Computed values

| Formula | Symmetry | System | Theory | Result | experimental value |
|---|---|---|---|---|---|
| famatinite Cu3SbS4 | I-42m | - | DFT-LDA | average volume per atom 18.6 Å³/atom | volume 19.49 Å³/atom (diffraction) |
| C | - | 2D form, +0.8% biaxial strain in its plane | PET-OMat-S (machine-learned potential) | lowest zone-center optical phonon frequency (negative if imaginary) 868.8 cm⁻¹ | - |
| indium gallium nitride InGa3N4 | #156 | - | PET-OMat-S (machine-learned potential) | G_Hill 86.27 GPa; Young's modulus (Voigt–Reuss–Hill average) 216.4 GPa; c11 265.0 GPa; c12 89.26 GPa; c13 74.24 GPa; c33 318.2 GPa | - |
| InY3Al2N6 | Cm | - | DFT-LDA | hole conductivity effective mass (directional harmonic mean) 0.696 m₀ | - |